DFT results

* AlTa4C3 MAX phase: r2SCAN0 compression modulus 263 GPa [measured: bulk modulus 261 GPa (high-pressure X-ray diffraction)]
* Ni2SiO4 in Fd-3m, cubic: LDA compression modulus 243 GPa [measured: bulk modulus 227 GPa (spinel, single crystal, static compression XRD)]
* CuSiO3·H2O in R-3, rhombohedral: revPBE+D3 compression modulus 87 GPa
* TbB4 in P4/mbm, tetragonal: revPBE+D3 compression modulus 188 GPa [measured: bulk modulus 176.1 GPa (powder, 295 K, diamond-cell XRD to 10 GPa)]
* orthorhombic PbCsBr3: vdW-DF-cx, Reuss's bound, as under hydrostatic pressure compression modulus 16 GPa [measured: bulk modulus 15.5 GPa]
* B2 AlFe: LDA compression modulus 205 GPa [measured: bulk modulus 138 GPa (298 K, isothermal)]
* Ga4Bi2O9 in Pbam, orthorhombic: rVV10 compression modulus 90 GPa [measured: bulk modulus 102 GPa (synchrotron powder XRD in diamond anvil cell)]
* C54 TiSi2 in Fddd: vdW-DF3-opt2 compression modulus 144 GPa [measured: bulk modulus 148.9 GPa (single crystal, Hill average of Nakamura's measured elastic constants)]